We ran SCAN+rVV10 on cubic RhPt3 (space group Pm-3m) and found that its atomic volume is 14.4 Å^3/atom.
When CaCdO2 (space group R-3m) is calculated with r2SCAN, the atomic volume is 13.5 Å^3/atom.
In the lab, ReO3 (Pm-3m) shows a volume of 13.02 Å³/atom (diffraction). When cubic ReO3 is calculated with PBEsol, the atomic volume is 13.1 Å^3/atom.
When orthorhombic CsK2Br3 (space group Immm) (at 6 GPa) is calculated with MACE-MPA-0 (machine-learned potential), the atomic volume is 32.3 Å^3/atom.
We ran vdW-DF on monoclinic Hf2ZrTiS8 (space group Pm) and found that its atomic volume is 23.8 Å^3/atom.
We ran PBEsol on rhombohedral V2IrC (space group R3m) (+0.5% strain applied along the [11-20] axis) and found that its atomic volume is 11.2 Å^3/atom.
When monoclinic CsAg2TlCl4 (space group P2/m) is calculated with r2SCAN, the atomic volume is 28.0 Å^3/atom.
We ran PBEsol on Ba3Hg2Cd2As4 (space group P-3m1) and found that its atomic volume is 28.0 Å^3/atom.
We ran MACE-MPA-0 (machine-learned potential) on TaRh5 (space group Cmmm) and found that its atomic volume is 14.7 Å^3/atom.
We ran HSE06 on Co2Sn2Si (space group P-3m1) and found that its atomic volume is 16.5 Å^3/atom.
When rhombohedral CsLiS (space group R-3m) is calculated with r2SCAN, the atomic volume is 30.7 Å^3/atom.
We ran MACE-MPA-0 (machine-learned potential) on Zr4Ag (space group I4/mmm) and found that its atomic volume is 22.1 Å^3/atom.
When tetragonal SrMo2Ge2C (space group P4/mmm) is calculated with MACE-MPA-0 (machine-learned potential), the atomic volume is 17.3 Å^3/atom.
When Nb3Mo3AgAl (space group R3) is calculated with r2SCAN, the atomic volume is 16.5 Å^3/atom.
We ran revTPSS on tetragonal La2RuRhGe2 (space group P-4m2) and found that its atomic volume is 21.2 Å^3/atom.
We ran PBEsol on orthorhombic TaVGa2 (space group Amm2) (+0.8% (001) biaxial strain) and found that its atomic volume is 15.2 Å^3/atom.